First-principles data

According to PBEsol, ordered LaP0.25As0.25Sb0.5 in P2/m, #10 (-0.5% uniaxial strain along [001]) has an atomic volume of 30 Å^3/atom.

According to PBEsol, Pd (+3.6% uniaxial strain along [110]) has an atomic volume of 15 Å^3/atom. As measured, unstrained Pd (Fm-3m) has a volume of 14.75 Å³/atom (diffraction).

According to r2SCAN, GaB2NAs2 in P3m1 (at 1.5 GPa) has an atomic volume of 13 Å^3/atom.

According to MEAM (force field), Pt2Cu3 in R-3m (+1.2% biaxial strain in the (0001) plane) has an atomic volume of 14 Å^3/atom.